Computed values

Within SevenNet-l3i5 (machine-learned potential), CoNiAu2Sn4 (space group C2/m, #12) is found to have a polycrystalline shear modulus in the Voigt-Reuss-Hill approximation of 24.32 GPa, an aggregate Young's modulus Y (VRH) of 67.16 GPa, an isotropic Poisson ratio (VRH) of 0.381, a longitudinal wave speed c_L in a polycrystal of 3.525 km/s, an aggregate shear-wave velocity V_S of 1.547 km/s and a Debye characteristic temperature from elastic data of 191.1 K.
Within PET-OMAD-S (machine-learned potential), Ba2CaTeO6 (space group I4/m) (remark: doubtful: the cell is unstable against strain in DFT) is found to have a polycrystalline shear modulus in the Voigt-Reuss-Hill approximation of 45.47 GPa, an aggregate Young's modulus Y (VRH) of 119.8 GPa, a C11 of 188.2 GPa, a C12 of 75.70 GPa, a C13 of 62.63 GPa and a C33 of 206.0 GPa.
Within PET-OMat-S (machine-learned potential), CeFeCoGe2 (space group I-4m2, #119) is found to have a polycrystalline shear modulus in the Voigt-Reuss-Hill approximation of 67.05 GPa, an aggregate Young's modulus Y (VRH) of 167.9 GPa, a C11 of 191.6 GPa, a C12 of 86.20 GPa, a C13 of 74.16 GPa and a C33 of 168.9 GPa.
Within rVV10, zinc(II) iodide (space group P42/nmc, #137) is found to have a polycrystalline shear modulus in the Voigt-Reuss-Hill approximation of 8.85 GPa, an aggregate Young's modulus Y (VRH) of 22.95 GPa, a C11 of 47.17 GPa, a C12 of 4.35 GPa and a C13 of 12.43 GPa.
Within r2SCAN meta-GGA, strontium hafnium oxide (space group Pm-3m, #221) (on the lattice of SrTiO3) is found to have a polycrystalline shear modulus in the Voigt-Reuss-Hill approximation of 149.9 GPa, an aggregate Young's modulus Y (VRH) of 388.9 GPa, a C11 of 666.8 GPa, a C12 of 145.7 GPa and a C44 of 101.8 GPa. Measurements on unstrained SrHfO3 (orthorhombic perovskite, Pnma) find a shear modulus of 87.9 GPa (ceramic, 298 K, 91% dense, ultrasonic pulse-echo). Measurements on unstrained SrHfO3 (perovskite, Pnma) find a Young's modulus of 220 GPa (polycrystal, 91% dense).
InBSb2 (space group R3m, #160) was studied in PET-OMat-S (machine-learned potential), where its polycrystalline shear modulus in the Voigt-Reuss-Hill approximation equals 15.67 GPa, its aggregate Young's modulus Y (VRH) equals 42.18 GPa, its C11 equals 57.85 GPa, its C12 equals 25.18 GPa, its C13 equals 50.98 GPa and its C33 equals 99.36 GPa.
Y2Sc5InN8 (space group P4/mmm, #123) was studied in PET-MAD-S 1.6 (machine-learned potential), where its polycrystalline shear modulus in the Voigt-Reuss-Hill approximation equals 134.9 GPa, its aggregate Young's modulus Y (VRH) equals 322.8 GPa, its C11 equals 346.3 GPa, its C12 equals 83.10 GPa, its C13 equals 94.44 GPa and its C33 equals 356.9 GPa.
β-gallium monosulfide was studied in rev-vdW-DF2, where its polycrystalline shear modulus in the Voigt-Reuss-Hill approximation equals 21.16 GPa, its aggregate Young's modulus Y (VRH) equals 52.75 GPa, its C11 equals 109.6 GPa, its C12 equals 28.16 GPa and its C13 equals 9.97 GPa. When GaS (P63/mmc) is measured, the C11 is 155 GPa (β, neutron scattering), the C12 is 33 GPa and the C13 is 15 GPa (295 K, ultrasound).
Within MACE-MPA-0 (machine-learned potential), Fe2Co21B6 (space group Fm-3m, #225) is found to have a polycrystalline shear modulus in the Voigt-Reuss-Hill approximation of 110.0 GPa, an aggregate Young's modulus Y (VRH) of 284.0 GPa, a C11 of 357.1 GPa, a C12 of 161.4 GPa, a C44 of 118.9 GPa and an isotropic Poisson ratio (VRH) of 0.291.
Within PET-OMAD-S (machine-learned potential), ordered Sc0.6In0.4N (space group C2/m, #12) is found to have a polycrystalline shear modulus in the Voigt-Reuss-Hill approximation of 114.0 GPa and an aggregate Young's modulus Y (VRH) of 283.6 GPa.
LuBiAl2O6 (space group P4/mmm, #123) was studied in DFT-LDA, where its polycrystalline shear modulus in the Voigt-Reuss-Hill approximation equals 142.9 GPa, its aggregate Young's modulus Y (VRH) equals 353.9 GPa, its C11 equals 397.9 GPa, its C12 equals 142.7 GPa and its C13 equals 137.9 GPa.
TaMo3C4 (space group Pm-3m, #221) was studied in r2SCAN meta-GGA, where its polycrystalline shear modulus in the Voigt-Reuss-Hill approximation equals 184.5 GPa, its aggregate Young's modulus Y (VRH) equals 469.5 GPa, its C12 equals 174.8 GPa and its C44 equals 148.4 GPa.